Computed values

Al [Fm-3m], at 4.5 GPa by r²SCAN => volume per atom 15 Å³ per atom; vs lab value: Al (Fm-3m) at ambient pressure: volume = 16.41 Å³/atom (diffraction)
cubic titanium (Ti) [Im3̄m, No. 229] by PET-OMat-S (machine-learned potential) => volume per atom 17 Å³ per atom; vs lab value: volume = 17.68 Å³/atom (298 K, diffraction)
tetragonal Ga₂AlAs₃ [P4̄m2, No. 115] by PBE+D3(BJ) => electron effective mass m* 0.06 m_e
Al3GaH12 [R-3m] by LDA => formation enthalpy -0.1 eV/atom
HfZrSiN3 [P3m1] by SevenNet-l3i5 (machine-learned potential) => polycrystalline shear modulus in the Voigt-Reuss-Hill approximation 106.2 GPa, E_VRH 275.6 GPa, elastic stiffness constant C11 353.4 GPa, elastic stiffness constant C12 130.4 GPa, elastic stiffness constant C13 173.1 GPa, elastic stiffness constant C33 390.7 GPa
rutile TiO2 [P42/mnm], +1% uniaxial strain along [001] by Buckingham (force field) => E_strained − E_unstrained 1.140 meV atom⁻¹, uniaxial stress (tension positive) 3.601 GPa
tetragonal diindium pentatelluride (In₂Te₅) [I4/m, No. 87], uniaxial ε_[001] = +2.25%, ε⊥ = 0 by PBEsol (remark: doubtful) => ε∞ (isotropic average) 15.73, orientationally averaged refractive index in the long-wavelength limit 3.967
rhombohedral Ti₃Hf₂C₂N₃ [R3m, No. 160], (0001) in-plane biaxial strain of +2.4%, no out-of-plane cell relaxation by r²SCAN => electronic density of states near the Fermi level (within about 0.2 eV) 0.281 states/eV per atom, E_strained − E_unstrained 24.66 meV atom⁻¹, mean in-plane stress σ∥ (positive = tensile) 14.74 GPa
monoclinic Cu₂InGaO₄ [C2/m, No. 12] by AM05 (remark: doubtful) => hole effective mass mh* harmonically averaged over directions 2.806 m_e
AlGaSbAs [Cm] by PBEsol => polycrystalline shear modulus in the Voigt-Reuss-Hill approximation 33.07 GPa, E_VRH 83.65 GPa, Voigt-Reuss-Hill Poisson ratio ν_VRH 0.265, Vickers hardness predicted by an empirical model 4.994 GPa, isotropic aggregate VP 4.685 km/s, polycrystalline shear wave velocity 2.650 km/s
monoclinic NiAg₃In₈ [C2, No. 5], -0.5% uniaxial strain parallel to [001] by PBEsol => volume per atom 21 Å³ per atom
rhombohedral yttrium orthoaluminate (YAlO₃) [R32, No. 155] by SCAN => electron effective mass m* 0.55 m_e
rhombohedral In₃GaP₄ [R3m, No. 160] by GFN1-xTB (tight binding) (remark: without LO-TO splitting) => highest phonon wavenumber at q = 0 (without LO–TO splitting) 362 cm-1
rhombohedral AuNbCGe [R3m, No. 160] by PET-MAD-S 1.6 (machine-learned potential) => volume per atom 18 Å³ per atom
PdBi2 [Pnnm] by PBEsol => crystal density 11.14 g/cm^3, mean nearest-neighbor separation 2.732 Å, lattice constant a 5.507 Å, unit-cell parameter b 6.866 Å, c 4.135 Å, average distance from the Pd site to its 6 nearest neighbors 2.755 Å; vs lab value: PdBi2 (α, C2/m): density = 11.65 g/cm³ (X-ray density)
orthorhombic TaW [Cmmm, No. 65], -1.5% uniaxial strain parallel to [010] by r²SCAN (remark: without LO-TO splitting) => highest phonon wavenumber at q = 0 (without LO–TO splitting) 195 cm-1
Mn3IrN [Pm-3m], +1% biaxial strain in the (001) plane by SevenNet-0 (machine-learned potential) => E_strained − E_unstrained 0.774 meV atom⁻¹, mean in-plane stress σ∥ (positive = tensile) 1.095 GPa
cubic Rb₂NbCl₆ [Fm3̄m, No. 225] by PET-OMAD-S (machine-learned potential) (remark: without LO-TO splitting) => highest phonon wavenumber at q = 0 (without LO–TO splitting) 327 cm-1
tetragonal Ca₂ZnN₂ [I4/mmm, No. 139], -2.4% uniaxial strain parallel to [110] by optB88-vdW => volume per atom 16 Å³ per atom; vs lab value: unstrained Ca2ZnN2 (I4/mmm): volume = 16.26 Å³/atom (diffraction)
TiSiC2 [P3m1], -1.2% biaxial strain in the (0001) plane by PBE => volume per atom 12 Å³ per atom
tetragonal Ta₅Nb₅Si₆ [I4̄, No. 82] by MACE-MPA-0 (machine-learned potential) (remark: without LO-TO splitting) => highest phonon wavenumber at q = 0 (without LO–TO splitting) 479 cm-1
hexagonal Hf₃Pt [P6₃/mmc, No. 194] by PBE => electronic density of states near the Fermi level (within about 0.2 eV) 1.038 states/eV per atom
bcc Fe [Im-3m], -1.2% uniaxial strain along [001] by LAK => net magnetic moment μ 2.6 Bohr magnetons per atom; vs lab value: unstrained Fe (Im-3m): saturation moment per atom = 2.22 μB (bulk)
orthorhombic Ag₃Cl₂Br [Immm, No. 71] by PET-OMat-S (machine-learned potential) => volume per atom 23 Å³ per atom
trigonal NiIrCo [P3m1, No. 156], sheared by +1.5% between the [0001] and [112̄0] axes by PBE (remark: doubtful) => electronic density of states near the Fermi level (within about 0.4 eV) 1.370 states/eV per atom, maximum spin magnetic moment on a single atom 1.641 μB
orthorhombic TiFePt₂Ni₄ [Pmmm, No. 47] by PET-OMat-S (machine-learned potential) (remark: without LO-TO splitting) => highest phonon wavenumber at q = 0 (without LO–TO splitting) 267 cm-1
PbZnSnSe4 [I-4] by HSE06@PBE => calculated bandgap 1.2 eV
monoclinic CdZnCl₄ [C2/m, No. 12], biaxially strained by +1.2% in the (100) plane by PET-MAD-S 1.6+D3(BJ) (machine-learned potential) => E_strained − E_unstrained 1.834 meV atom⁻¹, mean in-plane stress σ∥ (positive = tensile) 1.050 GPa
V3InN4 [Pm-3m] by WC (remark: not the ground state) => net magnetic moment μ 0.4 Bohr magnetons per atom
tetragonal La₂NiSiS₆ [P4/mmm, No. 123], 5 GPa by r²SCAN => volume per atom 18 Å³ per atom
triclinic HgV₂P₄O₁₄ [P1̄, No. 2], biaxially strained by -2% in the (010) plane by PBE (remark: doubtful) => E_strained − E_unstrained 4.440 meV atom⁻¹, mean in-plane stress σ∥ (positive = tensile) -2.378 GPa
cubic LiTl₂NiF₆ [Fm3̄m, No. 225] by PBE+U => volume per atom 13 Å³ per atom